Calculated properties

We ran PBE+D3 on cubic potassium antimonide and found that its volume is 38.5 Å³ per atom. Experimentally, it has a volume of 38.29 Å³/atom (diffraction).